First-principles data

Nb2Hf2C3 (I4/mmm) was studied in SevenNet-0 (machine-learned potential), where its Voigt–Reuss–Hill shear modulus equals 96.70 GPa, its Young's modulus (Voigt–Reuss–Hill average) equals 254.2 GPa, its c11 equals 467.6 GPa, its c12 equals 119.7 GPa, its c13 equals 128.8 GPa and its c33 equals 374.9 GPa.

Within PET-OMat-S (machine-learned potential), VZrTi2N4 (P4/mmm) is found to have a Voigt–Reuss–Hill shear modulus of 139.5 GPa, a Young's modulus (Voigt–Reuss–Hill average) of 352.6 GPa, a c11 of 439.8 GPa, a c12 of 209.4 GPa, a c13 of 120.8 GPa and a c33 of 462.5 GPa.

ordered Hg0.5Cd0.5Se (R3m) was studied in GGA-PBEsol, where its Voigt–Reuss–Hill shear modulus equals 14.72 GPa, its Young's modulus (Voigt–Reuss–Hill average) equals 40.33 GPa, its c11 equals 77.11 GPa, its c12 equals 42.25 GPa, its c13 equals 36.90 GPa and its c33 equals 80.56 GPa.

ordered Hf0.75Ti0.25B2 (P6/mmm) was studied in PET-OMAD-S (machine-learned potential), where its Voigt–Reuss–Hill shear modulus equals 213.2 GPa, its Young's modulus (Voigt–Reuss–Hill average) equals 488.0 GPa, its c11 equals 557.3 GPa, its c12 equals 49.17 GPa, its c13 equals 124.8 GPa and its c33 equals 363.1 GPa.

Within PET-OMAD-S (machine-learned potential), fluorite-type AuGa2 is found to have a Voigt–Reuss–Hill shear modulus of 11.71 GPa, a Young's modulus (Voigt–Reuss–Hill average) of 33.59 GPa, a c11 of 92.97 GPa, a c12 of 80.07 GPa, a c44 of 17.45 GPa and a ν_VRH of 0.434.

Within GGA-PBEsol, Ca3AsCl3 (Pm-3m) is found to have a Voigt–Reuss–Hill shear modulus of 27.10 GPa, a Young's modulus (Voigt–Reuss–Hill average) of 66.62 GPa, a c11 of 97.99 GPa, a c12 of 12.54 GPa and a c44 of 19.81 GPa.

ordered Mg0.25Zn0.75O (Pm-3m) was studied in PET-OMAD-S (machine-learned potential), where its Voigt–Reuss–Hill shear modulus equals 86.34 GPa, its Young's modulus (Voigt–Reuss–Hill average) equals 222.2 GPa, its frequency of the highest optical mode at Γ in the computed cell equals 479.7 cm-1, its MgO–ZnO mixing energy (Fm-3m endmembers as reference) equals -7.561 meV per atom, its ν_VRH equals 0.287 and its polycrystalline P-wave velocity equals 6.862 km/s.

Within PET-OMAD-S (machine-learned potential), HfMoC (P3m1) is found to have a Voigt–Reuss–Hill shear modulus of 76.57 GPa, a Young's modulus (Voigt–Reuss–Hill average) of 204.2 GPa, a c11 of 375.1 GPa, a c12 of 108.2 GPa, a c13 of 124.8 GPa and a c33 of 371.0 GPa.

CsLuS2 (R-3m) was studied in PET-OMAD-S (machine-learned potential), where its Voigt–Reuss–Hill shear modulus equals 20.59 GPa, its Young's modulus (Voigt–Reuss–Hill average) equals 52.94 GPa, its c11 equals 62.97 GPa, its c12 equals 23.98 GPa, its c13 equals 26.54 GPa and its c33 equals 98.21 GPa.

Within PET-OMat-S (machine-learned potential), Li2CAs2 (I4/mmm) (remark: doubtful: the cell is unstable against strain in DFT) is found to have a Voigt–Reuss–Hill shear modulus of 4.61 GPa, a Young's modulus (Voigt–Reuss–Hill average) of 12.78 GPa, a c11 of 33.42 GPa, a c12 of 9.90 GPa, a c13 of 15.66 GPa and a c33 of 21.15 GPa.

Within GGA-PBEsol, ScYAlN3 (P3m1) is found to have a Voigt–Reuss–Hill shear modulus of 122.8 GPa, a Young's modulus (Voigt–Reuss–Hill average) of 306.7 GPa, a c11 of 371.9 GPa, a c12 of 131.2 GPa and a c13 of 97.96 GPa.

In2AlN3 (P-3m1) was studied in GGA-PBEsol, where its Voigt–Reuss–Hill shear modulus equals 117.1 GPa, its Young's modulus (Voigt–Reuss–Hill average) equals 294.4 GPa, its c11 equals 365.9 GPa, its c12 equals 136.6 GPa and its c13 equals 96.99 GPa.

Within PET-OMAD-S (machine-learned potential), LaAgPb2 (P4/nmm) is found to have a Voigt–Reuss–Hill shear modulus of 19.80 GPa, a Young's modulus (Voigt–Reuss–Hill average) of 52.65 GPa, a c11 of 78.57 GPa, a c12 of 43.18 GPa, a c13 of 39.20 GPa and a c33 of 65.53 GPa.

A15 V3Sb was studied in PET-OMAD-S (machine-learned potential), where its Voigt–Reuss–Hill shear modulus equals 84.56 GPa, its Young's modulus (Voigt–Reuss–Hill average) equals 218.9 GPa, its c11 equals 317.1 GPa, its c12 equals 107.4 GPa, its c44 equals 73.21 GPa and its ν_VRH equals 0.294.

Within GGA-PBEsol, cubic boron arsenide (at 9 GPa) is found to have a Voigt–Reuss–Hill shear modulus of 138.5 GPa, a Young's modulus (Voigt–Reuss–Hill average) of 329.4 GPa, a c11 of 319.3 GPa, a c12 of 105.5 GPa and a c44 of 164.6 GPa. Measurements on BAs (F-43m) at ambient pressure find a C44 of 173 GPa (single crystal, 295 K, picosecond interferometry). Measurements on BAs (cubic, F-43m) at ambient pressure find a shear modulus of 128 GPa, a Young's modulus of 388 GPa (single crystal) and a C11 of 285 GPa (single crystal, 298 K). Measurements on BAs (zinc blende, F-43m) at ambient pressure find a C12 of 79.5 GPa (single crystal, from C11 and literature bulk modulus).

blue gold (AuIn2) was studied in PET-OMAD-S (machine-learned potential), where its Voigt–Reuss–Hill shear modulus equals 15.24 GPa, its Young's modulus (Voigt–Reuss–Hill average) equals 42.52 GPa, its c11 equals 85.29 GPa, its c12 equals 58.81 GPa, its c44 equals 16.73 GPa and its ν_VRH equals 0.395.

Li2CuGe (F-43m) was studied in PET-OMAD-S (machine-learned potential), where its Voigt–Reuss–Hill shear modulus equals 40.20 GPa, its Young's modulus (Voigt–Reuss–Hill average) equals 99.97 GPa, its c11 equals 89.04 GPa, its c12 equals 52.87 GPa, its c44 equals 68.06 GPa and its ν_VRH equals 0.243.

ScInN2 (R3m) was studied in PET-OMat-S+D3(BJ) (machine-learned potential), where its Voigt–Reuss–Hill shear modulus equals 46.20 GPa, its Young's modulus (Voigt–Reuss–Hill average) equals 124.2 GPa, its c11 equals 216.3 GPa, its c12 equals 103.7 GPa, its c13 equals 84.63 GPa and its c33 equals 219.3 GPa.

Hg2ZnTe3 (P3m1) was studied in GGA-PBEsol, where its Voigt–Reuss–Hill shear modulus equals 16.14 GPa, its Young's modulus (Voigt–Reuss–Hill average) equals 43.13 GPa, its c11 equals 68.01 GPa, its c12 equals 32.35 GPa, its c13 equals 29.28 GPa and its c33 equals 76.78 GPa.

rock-salt SrTe (Fm-3m) was studied in GGA-PBE, where its Voigt–Reuss–Hill shear modulus equals 20.33 GPa, its Young's modulus (Voigt–Reuss–Hill average) equals 50.43 GPa, its c11 equals 75.23 GPa, its c12 equals 10.98 GPa and its c44 equals 14.83 GPa.

Within GGA-PBEsol, rock-salt calcium telluride (Fm-3m) is found to have a Voigt–Reuss–Hill shear modulus of 25.35 GPa, a Young's modulus (Voigt–Reuss–Hill average) of 62.92 GPa, a c11 of 93.92 GPa, a c12 of 13.84 GPa and a c44 of 18.50 GPa.

ordered CdSe0.5Te0.5 (R3m) was studied in PET-OMAD-S (machine-learned potential), where its Voigt–Reuss–Hill shear modulus equals 13.74 GPa, its Young's modulus (Voigt–Reuss–Hill average) equals 37.36 GPa, its c11 equals 67.21 GPa, its c12 equals 34.46 GPa, its c13 equals 30.77 GPa and its c33 equals 73.35 GPa.

layered LiRhO2 (-2% biaxial strain in the (0001) plane) was studied in GGA-PBEsol, where its Voigt–Reuss–Hill shear modulus equals 52.38 GPa, its Young's modulus (Voigt–Reuss–Hill average) equals 140.0 GPa, its c11 equals 263.8 GPa, its c12 equals 136.2 GPa and its c13 equals 88.04 GPa.

Within PET-OMAD-S (machine-learned potential), TiMo2 (I4/mmm) is found to have a Voigt–Reuss–Hill shear modulus of 65.15 GPa, a Young's modulus (Voigt–Reuss–Hill average) of 175.5 GPa, a c11 of 318.7 GPa, a c12 of 131.2 GPa, a c13 of 132.5 GPa and a c33 of 290.8 GPa.